DFT results

Ru₃W in Pmmm by PET-OMat-S (machine-learned potential) -> polycrystalline shear modulus in the Voigt-Reuss-Hill approximation 143.5 GPa, polycrystalline Young's modulus (Hill) 369.0 GPa, Poisson's ratio ν_H in the Hill approximation 0.286, polycrystalline longitudinal elastic wave velocity v_l 5.839 km s⁻¹, transverse sound velocity v_t of the polycrystalline aggregate 3.199 km s⁻¹, Debye temperature Θ_D from the average sound velocity 436.3 K
FeNi in R3̄m by WC (remark: doubtful: it includes the strain energy of another functional's geometry) -> E_f 0.02 eV per atom
LaB6 in Pm-3m, at 6 GPa by r2SCAN meta-GGA -> calculated band gap 0.00 eV
ordered Si₀.₅Ge₀.₅ in Pmma by DFT (PBEsol) -> E_f 0.02 eV per atom
ordered AlSb₀.₅As₀.₅ in P3m1 by DFT (PBE) -> E_f -0.29 eV per atom
Ti2NbN3 in P-3m1 by PET-OMat-S (machine-learned potential) -> polycrystalline shear modulus in the Voigt-Reuss-Hill approximation 130.9 GPa, polycrystalline Young's modulus (Hill) 338.3 GPa, elastic stiffness c11 433.4 GPa, elastic stiffness c12 161.4 GPa, elastic stiffness c13 211.5 GPa, elastic stiffness c33 399.6 GPa
MgPbO3 in R3c, at 5 GPa by PET-OMAD-S+D3(BJ) (machine-learned potential) -> volume per atom 11.5 Å³ per atom
AlGaIn₂O₆ in P6̄m2 by DFT (PBEsol) -> polycrystalline shear modulus in the Voigt-Reuss-Hill approximation 82.84 GPa, polycrystalline Young's modulus (Hill) 217.2 GPa, elastic stiffness c11 288.5 GPa, elastic stiffness c12 153.5 GPa, elastic stiffness c13 136.0 GPa
B2 MgSc in Pm-3m, -2% uniaxial strain along [110] by r²SCAN+rVV10 -> calculated band gap 0.00 eV
Sn₂Pb₂S₂TeSe in Pmm2, +2% biaxial strain parallel to (001) by DFT (PBE) -> longest center-to-vertex distance in the Se coordination polyhedron 3.153 Å, ε_⊥ (normal to the (001) plane) -1.639 %
TiHfCN in R3m by r2SCAN meta-GGA -> volume per atom 11.0 Å³ per atom
Cr₂MgSe₄ in Fd3̄m by DFT (PBE) -> calculated density 4.748 g/cm^3, average nearest-neighbor distance 2.557 Å, unit cell dimension a 10.75 Å, average distance from the Cr site to its 6 nearest neighbors 2.554 Å
AlIn₂YN₄ in I4/mmm by DFT (PBE) -> wavenumber of the lowest-lying optical phonon at the Brillouin zone centre (negative if imaginary) -296.2 cm⁻¹
smithsonite (ZnCO3) in R-3c, at 20 GPa by DFT (PBE) -> conduction-band effective mass 0.75 m_0
4H hexagonal Ag, input structure in space group P63/mmc by rSCAN -> calculated band gap 0.00 eV [experiment: Ag (Fm-3m): band gap 0 eV (a metal, no gap)]
SbNbO4 in Cmmm by DFT-LDA (remark: without LO-TO splitting) -> maximum zone-center phonon frequency (no LO-TO splitting) 678 cm⁻¹
Ru2SnSi in P-6m2 by DFT (PBE) -> calculated band gap 0.00 eV
SrPbP in P-6m2 by DFT (PBEsol) (remark: doubtful: it includes the strain energy of another functional's geometry) -> E_f -0.45 eV per atom
Mg3Sb2 in P-3m1 by DFT (PBEsol) -> unit cell dimension a 4.555 Å, unit-cell edge length c 7.182 Å, calculated density 4.071 g/cm^3, average nearest-neighbor distance 2.877 Å, shortest Sb nearest-neighbour distance 2.825 Å, longest center-to-vertex distance in the Sb coordination polyhedron 3.082 Å [experiment: a = 4.56, c = 7.229 Å (trigonal A-type rare earth oxide structure, powder XRD), density 4.088 g/cm³ (298 K)]
ZnGaInO₄ in R3m, -2% biaxial strain parallel to (0001) by DFT (PBE) (remark: doubtful) -> hole effective mass (harmonic mean over directions) 1.004 m_0
wurtzite ZnO by BLYP -> E_f -1.51 eV per atom [experiment: formation enthalpy -350.5 kJ/mol (hexagonal, 298 K)]
NiCoGe₂ in Pmc2₁ by r2SCAN meta-GGA -> D(E) averaged from about 0.2 eV below to about 0.2 eV above E_F 0.280 states/eV per atom
ordered MoSe₁.₅Te₀.₅ in P3m1, +1.6% (0001) biaxial strain, out-of-plane dimension fixed by r²SCAN+rVV10 -> conduction-band effective mass 0.68 m_0
CoMnF₄ in Cmmm by PET-OMat-S (machine-learned potential) -> wavenumber of the lowest-lying optical phonon at the Brillouin zone centre (negative if imaginary) 18.30 cm⁻¹